DFT results

Q: What does LDA give for neutral v_Ga (site 2 of 2) in trigonal Ga2InN3 (gallium indium nitride) (P3m1) (24-atom simulation cell) (remark: doubtful: the moment doesn't fit the electron count, so bands are partly filled on this k-mesh)?
A: The calculated widest gap near the Fermi level is 0.207 eV and the calculated gap between filled and empty levels is 0.000 eV.

Experiment gives undoped Zr0.5Ti0.5O2 (alloy, Pbcn) a band gap of 3.65 eV (diffuse reflectance at room temperature).
Q: What does WC give for a vanadium substitutional on Ti in monoclinic ordered Zr0.5Ti0.5O2 (P21) (on 1 of 4 sublattice sites)?
A: The calculated widest gap near the Fermi level is 1.647 eV and the calculated gap between filled and empty levels is 0.221 eV.

Task: estimate the r2SCAN result for neutral H_i in cubic Rb2PbCl6 (rubidium hexachloroplumbate(IV)) (Fm-3m) (36-atom simulation cell).
Answer: calculated widest gap near the Fermi level 1.518 eV and calculated gap between filled and empty levels 0.463 eV

Q: What does HSE06 give for Ta substituting for Ti (site 1 of 2) in HfZrTi2S8 (Pm) (1 in 4)?
A: The calculated widest gap near the Fermi level is 0.709 eV and the calculated gap between filled and empty levels is 0.000 eV.

Q: What does B3LYP give for Bi substituting for Hf (4-fold site) in Hf2SnSiO8 (I-4m2) (1 in 4) (remark: doubtful: the k-mesh, or the interpolation on it, may be too coarse)?
A: The calculated widest gap near the Fermi level is 2.095 eV, the net spin moment of the cell is 0.500 μB and the largest spin moment on one atom is 0.119 μB.

Task: estimate the HSE06 result for WMo3S8 (P1).
Answer: calculated widest gap near the Fermi level 1.333 eV and calculated gap between filled and empty levels 1.333 eV

Task: estimate the PBE+D3 result for neutral v_H in tetragonal ordered Sr0.5Ba0.5H2 (P4/mmm) (24-atom simulation cell).
Answer: calculated widest gap near the Fermi level 1.065 eV and calculated gap between filled and empty levels 0.000 eV

Experiment gives MgZnO2 (alloy, P63mc) a band gap of 4.5 eV (film).
Q: What does HSE06 give for Au substituting for Zn in MgZnO2 (R-3m) (under -1.5% of biaxial strain in the (0001) plane ({111} on the underlying cubic axes), 25% Au)?
A: The calculated widest gap near the Fermi level is 1.740 eV, the calculated gap between filled and empty levels is 1.740 eV, the net spin moment of the cell is 1 μB and the largest spin moment on one atom is 0.524 μB.

Q: What does HSE06 give for Cd_In (next to 1 In and 3 Se) in hexagonal ordered InSe0.5S0.5 (P-6m2) (on 1 of 16 sublattice sites) (remark: doubtful)?
A: The calculated widest gap near the Fermi level is 0.886 eV, the net spin moment of the cell is 0.500 μB and the largest spin moment on one atom is 0.073 μB.

Measurements on GaAl3O6 (alloy, R-3c) find a band gap of 7.88 eV (film, XPS energy-loss onset).
Q: What does LDA give for GaAl3O6 (R3)?
A: The calculated widest gap near the Fermi level is 5.135 eV and the calculated gap between filled and empty levels is 5.135 eV.

Experiment gives undoped KI (B1 (NaCl-type), Fm-3m) a band gap of 6.2 eV.
Q: What does TASK give for Te_I in orthorhombic KI (potassium iodide) (Immm) (25% Te-doped, under -2.25% (110) epitaxial strain)?
A: The calculated widest gap near the Fermi level is 4.700 eV and the calculated gap between filled and empty levels is 0.845 eV.

Experimentally, W0.5Mo0.5Se2 (monolayer, P63/mmc) has an optical gap of 1.65 eV (monolayer, 12 K, photoluminescence).
Task: estimate the PBE result for neutral v_Se (next to 3 Mo) in hexagonal ordered W0.5Mo0.5Se2 (P-6m2) (24-atom simulation cell).
Answer: calculated widest gap near the Fermi level 0.204 eV and calculated gap between filled and empty levels 0.204 eV